formula & space group & system & lab value & theory & remark & average volume per atom [A^3/atom] \\
\hline
Nb$_{4}$AsP$_{3}$ & #5 & (001)-plane biaxial strain: +1.6% & - & r2SCAN & - & 16.7 \\
Ca$_{3}$SiSe & #74 & (001)-plane biaxial strain: -2% & - & MACE-MPA-0+D3(BJ) (machine-learned potential) & - & 28.6 \\
hafnium diselenide (HfSe$_{2}$) & #205 & - & - & optB88-vdW & - & 24.1 \\
LuN & Fm-3m & -0.8% biaxial strain in the (001) plane & unstrained LuN (Fm-3m): volume = 13.53 Å³/atom (diffraction) & PBEsol & - & 12.8 \\
Ti$_{4}$AlSiC$_{2}$ & #6 & P = 20 GPa & - & PET-OMAD-S (machine-learned potential) & - & 11.7 \\
Pb$_{3}$SnS$_{4}$ & #123 & (110)-plane biaxial strain: +1.6% & - & PBEsol & - & 26.0 \\
Zn$_{3}$Ge$_{3}$P$_{4}$F$_{4}$ & #44 & P = 3 GPa & - & PBE & - & 17.3 \\
Mn$_{2}$AgTe$_{4}$ & #227 & - & - & PBEsol & - & 25.5 \\
SiSn & #156 & (11-20)-plane biaxial strain: -1% & - & MACE-MPA-0 (machine-learned potential) & - & 27.1 \\
Ti$_{8}$CN$_{3}$ & #10 & +1.5% strain applied along the [010] axis & - & GFN1-xTB (tight binding) & doubtful: it relaxed to a cell whose proportions differ from the given one's by over 8% & 12.4 \\
HfTi$_{4}$N$_{5}$ & #87 & (100)-plane biaxial strain: -4.5% & - & GFN1-xTB (tight binding) & - & 8.9 \\
K$_{3}$MnCo$_{2}$F$_{9}$ & #194 & - & - & PBE+U & - & 15.2 \\
In3P2As & P3m1 & +1% biaxial strain in the (0001) plane & - & PBE+D3 & - & 27.3 \\
ZrTi$_{3}$O$_{8}$ & #21 & - & - & rigid-ion Morse (force field) & - & 12.1 \\
LaVO3 & Pnma & +0.5% biaxial strain in the (001) plane & unstrained LaVO3 (Pnma): volume = 12.11 Å³/atom (diffraction) & SevenNet-0 (machine-learned potential) & - & 12.7 \\
Bi & P63/mmc & - & Bi (R-3m): volume = 34.99 Å³/atom (4 K, diffraction) & SevenNet-l3i5 (machine-learned potential) & - & 31.5 \\